Within HSE06, TiTa2Nb3 (P4/mmm) (+3% uniaxial strain along [110]) is found to have a volume of 18 Å3/atom.
the Ca-Ag compound CaAg₅ (#216) was studied in r2SCAN, where its volume equals 20 Å3/atom.
Within PBEsol, the Ta-Ni-Al compound TaNiAl (#187) is found to have a volume of 14 Å3/atom.
Within r2SCAN, LiO (P42/mnm) (-3% biaxial strain in the (001) plane) is found to have a volume of 9 Å3/atom. In experiments on unstrained LiO (P63/mmc), the volume is 8.47 Å³/atom (diffraction).
Within PBEsol, HfZrTi2As2 (I4mm) (at 10 GPa) is found to have a volume of 16 Å3/atom.
the Ti-Cu-Ni compound TiCu₂Ni₂ (#139) was studied in r2SCAN+rVV10, where its volume equals 12 Å3/atom.
Within HSE06, InAl3P3Bi (P3m1) (at 3 GPa) is found to have a volume of 23 Å3/atom.
Within LDA, IrPdNi₂Si₂ (iridium palladium nickel silicide) (#99) is found to have a volume of 12 Å3/atom.
MgHg₄STe₄ (#119) ((001)-plane biaxial strain: -1.5%) was studied in r2SCAN, where its volume equals 33 Å3/atom.
the Ti-Ta-Cr-Mo compound Ti₄Ta₄CrMo (#2) ((001)-plane biaxial strain: -3.6%) was studied in r2SCAN, where its volume equals 16 Å3/atom.
Within PBEsol, Nb5Al3 (Cmmm) is found to have a volume of 17 Å3/atom.
Ni2AuSi (P4/mmm) was studied in WC, where its volume equals 12 Å3/atom.
the Mo-Al-Cu compound MoAl₂Cu (#123) was studied in r2SCAN, where its volume equals 14 Å3/atom.
Ta2WMo (Fm-3m) was studied in r2SCAN, where its volume equals 17 Å3/atom.
Within MACE-MPA-0 (machine-learned potential), CaFe₂SiP (#107) is found to have a volume of 15 Å3/atom.
the Mg-Pt-Au-Ga compound Mg₄Pt₃AuGa₂ (#5) was studied in r2SCAN+SOC, where its volume equals 18 Å3/atom.